r2SCAN predicts that hexagonal Sr-Mg-Pd compound SrMg₂Pd₃ (space group #191) has a bare conduction-electron plasma energy E_p of 5.27 eV, a smallest eigenvalue of the unscreened plasma frequency tensor of 4.04 eV, a first (lowest) plasmon energy of 7.36 eV, a Q_LSP (−ε′/ε″) at 633 nm of 1.1, a solar absorptance of an opaque sample of 32 % and a visible light transmittance of a 10 nm film of 40 %. r2SCAN predicts that monoclinic MgGeN₂ (space group #8) has an elastic constant C11 of 331 GPa, an elastic constant C12 of 45.9 GPa, an elastic constant C13 of 105 GPa, an elastic constant C22 of 335 GPa, an elastic constant C23 of 94.9 GPa and an elastic constant C33 of 276 GPa. r2SCAN gives monoclinic Ca-Ir-Zn-Ga compound CaIrZnGa (space group #12) an avg. Bader vol. (Ca) of 14.0 Å3, an avg. Bader vol. (Ir) of 25.9 Å3, an avg. Bader vol. (Zn) of 18.6 Å3 and an avg. Bader vol. (Ga) of 17.1 Å3. r2SCAN gives orthorhombic yttrium scandium tin carbide (Y₃ScSn₂C) (space group #71) an interband ε_2 at 0.5 eV of 20, an interband ε_2 at 0.75 eV of 22, an interband ε_2 at 1 eV of 18, an interband ε_2 at 1.25 eV of 16, an interband ε_2 at 1.5 eV of 16 and an interband ε_2 at 2 eV of 21. r2SCAN gives TiAu4Zn5 (space group P4/mmm) a ħω_p of 5.97 eV, a r.m.s. Fermi speed of 8.74 ×10⁵ m/s, an electrical resistivity times electron MFP of 12.7 ×10⁻¹⁶ Ω m², a ħω_p,min of 4.80 eV, a maximum plasma energy ħω_p of 6.47 eV and a ρλ product along the best axis of 11.1 ×10⁻¹⁶ Ω m². r2SCAN+U+rVV10 gives triclinic AuFeBr₃Cl (space group #1) a density of states effective mass for electrons of 16 m0, a conduction band effective density of states N_c at 300 K of 1.6e+21 per cm³, an energy difference from the first conduction band to the next with the same spin of 0.05 eV, a hole effective mass m_h* of 1.0 m0, a density-of-states mass m_d* for holes of 2.4 m0 and an effective density of states for holes at T = 300 K of 9.4e+19 per cm³. r2SCAN+U gives orthorhombic PaGeV₂O₈ (space group #35) a V/N of 11 Å3/atom. r2SCAN gives orthorhombic Ca-Ir-Sn compound CaIrSn (space group #62) a G-modulus of 32.4 GPa, a Young's modulus (Y) of 87.5 GPa, a transverse contraction ratio of 0.35, a ρ of 8.94 g/cm3, a bulk modulus of 96.2 GPa and a universal anisotropy index A^U of 0.37. HSE06 predicts that CeHfV2O6 (space group P1) has a largest unsigned sphere-projected magnetic moment among vanadium sites of 2.18 μB and a largest unsigned sphere-projected magnetic moment among cerium sites of 0.91 μB. GW (G₀W₀@r2SCAN) gives wurtz-stannite GaCd₂AgSe₄ a calculated energy band gap of 1.7 eV. In experiments on it, the band gap is 1.7 eV (293 K, optical absorption edge). r2SCAN gives orthorhombic thallium lutetium copper sulfide (TlLu₂CuS₄) (space group #63) a ΔH_f of -1.6 eV per atom. r2SCAN predicts that triclinic Ho₂Si₂O₇ (space group #2) has an elastic constant C44 of 32.4 GPa, an elastic constant C55 of 60.8 GPa, an elastic constant C66 of 59.4 GPa, an elastic constant C14 of -0.5 GPa, an elastic constant C15 of 21.1 GPa and an elastic constant C16 of 9.3 GPa. r2SCAN gives BaSrCu3AmO7 (space group Pmm2) an Am spin moment magnitude (with SOC) of 4.90 μB. r2SCAN+U gives triclinic Fe₁₀OF₁₉ (space group #1) an avg. Bader vol. (Fe) of 9.6 Å3, an avg. Bader vol. (O) of 14.3 Å3 and an avg. Bader vol. (F) of 13.3 Å3. r2SCAN gives orthorhombic Ce-Ga compound CeGa (space group #63) a n(Ce 5d) per atom summed over filled states of 2.1, a DOS-weighted average of E − E_F over occupied Ce 5d states of -1.39 eV, a n(Ce 4f) per atom summed over filled states of 1.1, a DOS-weighted average of E − E_F over occupied Ce 4f states of -0.34 eV, a n(Ga 4s) per atom summed over filled states of 1.1 and a DOS-weighted average of E − E_F over occupied Ga 4s states of -5.90 eV. r2SCAN+U predicts that orthorhombic FeSbO₄ (space group #65) has an avg. Bader vol. (Fe) of 7.6 Å3, an avg. Bader vol. (Sb) of 9.0 Å3 and an avg. Bader vol. (O) of 12.5 Å3.